Computed values

We ran r2SCAN on high-pressure clinoenstatite (MgSiO3) [C2/c] and found that its volume is 10.1 Å³ per atom. When MgSiO3 (Pbca) is measured, the volume is 10.39 Å³/atom (diffraction).